Task: estimate the PBEsol result for MgHgZn2S4 [P-4m2].
Answer: bulk modulus K 68 GPa

Q: What does PET-OMat-S (machine-learned potential) give for B5N2P2As [R3m]?
A: The bulk modulus K is 181 GPa.

Q: What does PET-OMat-S+D3(BJ) (machine-learned potential) give for Sn5C3 [I-42m]?
A: The bulk modulus K is 87 GPa.

Q: What does PBEsol give for MgCd5S2Te4 [P3m1]?
A: The bulk modulus K is 45 GPa.

Q: What does PBEsol give for Hf5Au [Cmmm]?
A: The bulk modulus K is 123 GPa.

Task: estimate the PBEsol result for CsGaGeBrCl5 [P1].
Answer: bulk modulus K 15 GPa

Task: estimate the PET-OMAD-S (machine-learned potential) result for HfNH [F-43m].
Answer: bulk modulus K 193 GPa

Q: What does PBEsol give for LiBeAs [P6_3mc]?
A: The bulk modulus K is 74 GPa.

Task: estimate the PBEsol result for V4InSiC2 [P-6m2].
Answer: bulk modulus K 192 GPa

Task: estimate the PBEsol result for CrB-type ZrAl [Cmcm].
Answer: bulk modulus K 114 GPa

Task: estimate the PET-MAD-S 1.6 (machine-learned potential) result for Y2ZnAl [Amm2].
Answer: bulk modulus K 53 GPa

Q: What does PBEsol give for alpha-MgH2 [P42/mnm] (at 3 GPa)?
A: The bulk modulus K is 63 GPa.
Measurements on MgH2 (P42/mnm) at ambient pressure find a bulk modulus of 43 GPa (give or take 2, at room temperature).